{"formula": "AlB3P4", "sg": "Imm2", "xc": "PBE+D3(BJ)", "volume [Å³/atom]": 16.9}
{"formula": "Cu2HgSnS4", "sg": "Pmn2_1", "xc": "SevenNet-0 (machine-learned potential)", "volume [Å³/atom]": 21.9}
{"formula": "cubic RhSi", "sg": "P2_13", "xc": "DFT (LDA)", "volume [Å³/atom]": 12.6, "lab value": "RhSi (P21/c): volume 13.04 Å³/atom (diffraction)"}
{"formula": "Cu2SeBr2", "sg": "Pmmm", "xc": "rev-vdW-DF2", "volume [Å³/atom]": 26.1}
{"formula": "Hg6S5Se", "sg": "P3m1", "xc": "PET-MAD-S 1.6 (machine-learned potential)", "volume [Å³/atom]": 26.7}
{"formula": "Zr3Hg", "sg": "Pm-3n", "xc": "SevenNet-0 (machine-learned potential)", "volume [Å³/atom]": 22.1, "lab value": "volume 21.48 Å³/atom (diffraction)"}
{"formula": "Ba2ZrTiO6", "sg": "Fm-3m", "xc": "DFT-PBEsol", "volume [Å³/atom]": 13.6}
{"formula": "LiPbTiH6", "sg": "I-4m2", "xc": "PET-OMat-S (machine-learned potential)", "volume [Å³/atom]": 11.7}
{"formula": "SnSi3Ge4", "sg": "Amm2", "case": "under uniaxial strain of +2.4% in the [010] direction", "xc": "MACE-MPA-0 (machine-learned potential)", "volume [Å³/atom]": 23.6}
{"formula": "NiAgCu2", "sg": "P2", "case": "+4.5% equibiaxial strain in (001)", "xc": "DFT-PBEsol", "volume [Å³/atom]": 13.1}
{"formula": "K2PO3F", "sg": "Pnma", "case": "under uniaxial strain of +2.4% in the [100] direction", "xc": "DFT (r2SCAN)", "volume [Å³/atom]": 16.3, "lab value": "unstrained K2PO3F (Pnma): volume 16.29 Å³/atom (diffraction)"}
{"formula": "Hf2TiO6", "sg": "Immm", "xc": "rSCAN", "volume [Å³/atom]": 10.1}
{"formula": "Ca2SrIrO6", "sg": "Fm-3m", "xc": "DFT-PBEsol", "volume [Å³/atom]": 14.6}
{"formula": "InGaS3", "sg": "R32", "xc": "DFT-PBEsol", "volume [Å³/atom]": 19.9}
{"formula": "HfZrO4", "sg": "P-4m2", "xc": "DFT (LDA)", "volume [Å³/atom]": 10.7}
{"formula": "GaAlN2", "sg": "P3m1", "case": "+1% biaxial strain in the (0001) plane", "xc": "PET-MAD-S 1.6 (machine-learned potential)", "volume [Å³/atom]": 11.1}
{"formula": "Nb2CN", "sg": "R-3m", "xc": "PET-OMat-S (machine-learned potential)", "volume [Å³/atom]": 11.3}
{"formula": "La3YO4Cl4", "sg": "I4mm", "xc": "MACE-MPA-0 (machine-learned potential)", "volume [Å³/atom]": 19.1}
{"formula": "TaNbMoSi6", "sg": "P2", "xc": "DFT-PBEsol", "volume [Å³/atom]": 14.0}
{"formula": "Mn3O4", "sg": "Fd-3m", "xc": "DFT (r2SCAN)", "remark": "doubtful", "volume [Å³/atom]": 11.1, "lab value": "Mn3O4 (I41/amd): volume 11.22 Å³/atom (diffraction)"}
{"formula": "Pb2NbSnO6", "sg": "P4/mmm", "xc": "DFT-PBEsol", "volume [Å³/atom]": 13.5}
{"formula": "NbWO4", "sg": "Cmmm", "case": "under uniaxial strain of -0.8% in the [010] direction", "xc": "DFT-PBEsol", "volume [Å³/atom]": 11.3}
{"formula": "CsRbCl2", "sg": "P-3m1", "xc": "DFT-PBEsol", "volume [Å³/atom]": 37.9}
{"formula": "ZrTi2TaSi8", "sg": "C222", "xc": "PET-OMat-S (machine-learned potential)", "volume [Å³/atom]": 15.0}